According to DFT (r2SCAN), NbCo4Ti5 (P4/mmm, no. 123) (at 3 gigapascals) has a mean density of states in a window of roughly ±0.2 eV centred on EF of 0.676 states/eV per atom, a DOS spin polarization near EF of 34.02 % and a maximum local spin moment of 1.339 Bohr magnetons.
At the PBEsol+SOC level, Mn2Fe3Al4 (P-3m1) (at 12 GPa) shows a net magnetization of 1.06 μB/atom.
According to DFT-PBEsol, Ti2TaMoNi2 (P4mm, no. 99) has a cell volume per atom of 14.2 Å^3/atom.
At the DFT (r2SCAN) level, VRu3 (I4/mmm, no. 139) shows a lattice parameter along the a axis of 3.762 Å, a unit cell dimension c of 7.642 Å, a crystallographic density Dx of 10.87 g/cm³ and an average distance from each atom to its closest neighbor of 2.660 Å.
According to AM05, Al2GeO2 (I4/mmm, no. 139) (in the unit cell of Sc2GeO2) has a mean density of states in a window of roughly ±0.2 eV centred on EF of 0.320 states/eV per atom.
According to DFT (r2SCAN), VRuCoGa (P4mm, no. 99) has a net magnetization of 0.30 μB/atom. Experimentally, VRuCoGa (alloy, Pm-3m) has a saturation moment per atom of 0.21 μB (5 K, VSM magnetisation isotherm up to 40 kOe).
According to HISS, MnFe5Tl4 (P4/mmm, no. 123) (in the unit cell of MnFe5Al4) (remark: doubtful: the cell isn't fully relaxed) has a calculated band gap Eg of 0.00 eV.
According to DFT-PBEsol, TaRh (Pm-3m, no. 221) (remark: doubtful: the cell is unstable against strain in DFT) has an elastic modulus C11 of 135.7 GPa, an elastic modulus C12 of 308.4 GPa and an elastic modulus C44 of 54.12 GPa.
At the MACE-MPA-0 (machine-learned potential) level, MgP2O6 (P-31m) (on the lattice of MgAs2O6) shows a Hill shear modulus of 58.50 GPa, a Hill-averaged Young's modulus of 136.5 GPa, an elastic modulus C11 of 214.7 GPa, an elastic modulus C12 of 69.84 GPa, an elastic modulus C13 of -6.20 GPa and an elastic modulus C33 of 121.6 GPa.
At the HSE06+D3 level, CAsF5N2OS2 (P21/c, no. 14) shows a lattice parameter along the a axis of 8.013 Å, a b of 10.24 Å, a unit cell dimension c of 9.797 Å, a crystallographic density Dx of 2.719 g/cm³, an average distance from each atom to its closest neighbor of 1.582 Å and a lattice angle β of the conventional cell of 118.2 degrees. Experiment gives it a = 7.976, b = 10.408, c = 9.705 Å (crystal structure determination, on the paper's own axes).
At the r²SCAN+SOC level, Zr3C2 (P4/mbm, no. 127) (in the unit cell of Zr3B2) shows a calculated band gap Eg of 0.00 eV.
At the PET-OMAD-S (machine-learned potential) level, Rb8AgAuBr6 (Immm, no. 71) shows an E_f of -1.33 eV/atom.
According to DFT (LDA), Ir3Co4Rh (P4mm, no. 99) has a cell volume per atom of 11.9 Å^3/atom.
At the DFT-PBEsol level, ZrNiGe4 (P4/mmm, no. 123) ((001) biaxial strain, ε = -2%) shows a cell volume per atom of 17.0 Å^3/atom.
At the PBEsol+U level, V2MoO8 (Cmm2) (+0.75% uniaxial strain along [100]) shows a conduction-band effective mass of 0.91 m₀.
At the hybrid DFT (HSE06) level, Si2C3 (C2/m, no. 12) (+2% [100] uniaxial strain) shows a calculated band gap Eg of 2.00 eV.
At the DFT-PBEsol level, CaIn2Sb (P4/mmm, no. 123) (at 3 gigapascals) (remark: doubtful) shows an avg. Fermi velocity vF of 7.632 10⁵ m/s.
At the DFT-PBEsol level, 1T-PdSe2 (P-3m1) shows a cell volume per atom of 19.2 Å^3/atom. Experimentally, PdSe2 (Pbca) has a volume of 21.20 Å³/atom (diffraction).
According to PET-MAD-S 1.6 (machine-learned potential), CsLaPbF6 (P31c, no. 159) (P3 atomic arrangement with 100% mixed pairs) has an E_f of -3.51 eV/atom.
At the DFT (r2SCAN) level, LaMn2SiN (Cmcm) (+0.75% uniaxial strain along [100]) shows a maximum local spin moment of 3.476 Bohr magnetons, a strain-induced change in total energy of 0.455 meV atom⁻¹ and a σ (uniaxial, tension positive) of 1.147 GPa.
According to GW (G0W0@HSE06), InAl5As5Sb (Cm, no. 8) (in the unit cell of InAl5P5Sb) has a calculated band gap Eg of 1.63 eV.
According to DFT (LDA), Y5P (R-3m) (remark: doubtful: it includes the strain energy of another functional's geometry) has an E_f of -0.44 eV/atom.
At the SCAN level, InSeBr (P21/m, no. 11) (remark: doubtful: it includes the strain energy of another functional's geometry) shows a total energy with respect to the P63mc structure of 9.47 meV atom⁻¹.
At the DFT (r2SCAN) level, rhombohedral BiAlO3 (R3c) (+2% biaxial strain in the (10-10) plane, other dimensions held) (remark: doubtful: two programs disagree under PBEsol) shows a strain-induced change in total energy of 7.672 meV atom⁻¹.
According to r²SCAN+D3(BJ), C4H12Pb (Pnma, no. 62) (remark: doubtful) has a mh* (harmonic average over directions) of 4.536 m₀.
According to HISS, K2NiPbO4 (P2/m, no. 10) (AFM, alternating (100) planes) has a net magnetization of 0.00 μB/atom.
According to DFT-PBEsol, Ti5Pt4NiGe5 (R3m, no. 160) (at 1.5 gigapascals) has a conduction-band effective mass of 2.27 m₀.
According to DFT (r2SCAN), Cu7Ag (P-6m2) (+1.5% biaxial strain in the (10-10) plane, other dimensions held) has an average distance from each atom to its closest neighbor of 2.567 Å, a shortest Cu–neighbor distance in the first coordination shell of 2.513 Å and a distance from Cu to its farthest first-shell neighbor of 2.744 Å.
According to r²SCAN+D3(BJ), C10H24Cu2N4O8 (P-1, no. 2) (at 0.5 gigapascals) (remark: not the ground state) has a maximum local spin moment of 0.639 Bohr magnetons.
According to mBEEF, TiCo4Cu (F-43m, no. 216) (remark: doubtful) has a mean density of states in a window of roughly ±0.2 eV centred on EF of 0.914 states/eV per atom, a DOS spin polarization near EF of -63.96 % and a maximum local spin moment of 1.620 Bohr magnetons.
According to DFT (r2SCAN), CsRb2Co3F9 (C2, no. 5) has a net magnetization of 0.60 μB/atom.
According to rigid-ion Morse (force field), BaAl2O4 (P6322, no. 182) ((0001) biaxial strain, ε = -1.2%) has a strain-induced change in total energy of 2.318 meV atom⁻¹ and an average in-plane normal stress (+ tensile, − compressive) of -2.139 GPa.